Calculated properties

Compound, Symmetry, System, Theory, Remark, Result, lab value
Mg1 O3 Zn2, Imm2, +2.4% axial strain along [001] at fixed cross-section, DFT (PBEsol), -, calculated bandgap energy 1.32 eV, "Mg1 O3 Zn2 (alloy, P63mc): band gap = 3.99 eV (film, optical transmission)"
Mo3ReS8, P-6m2, "-3.6% biaxial strain in the (0001) plane, other dimensions held", rev-vdW-DF2, -, calculated bandgap energy 0.00 eV, -
Br10 K3 Mo2 O1, I4/mmm, -, MACE-MPA-0 (machine-learned potential), without LO-TO splitting, ω_max(Γ) 241 cm^-1, -
tetragonal ZrO2, -, (001) in-plane biaxial strain of -1.2%, DFT (PBEsol), -, softest optical mode frequency at q = 0 (negative if unstable) 140.2 cm^-1, -
Ga3AlAs4, Pm, -1% biaxial strain in the (001) plane, PET-OMAD-S (machine-learned potential), -, strain-induced change in total energy 2.193 meV atom⁻¹; direction-averaged in-plane stress σ_ip (positive for tension) -1.558 GPa, -
Bi1 Cs2 F6 Rb1, Fm-3m, -, RPBE, -, calculated E_g (direct) 5.016 eV, -
Rh, Fm-3m, at 7.5 GPa, DFT (PBEsol), -, average volume per atom 13.2 Å3/atom, Rh (Fm-3m) at ambient pressure: volume = 13.75 Å³/atom (diffraction)
Ge2HfZrO6, P4/mmm, -, DFT (PBEsol), doubtful, m_e* 0.27 mₑ, -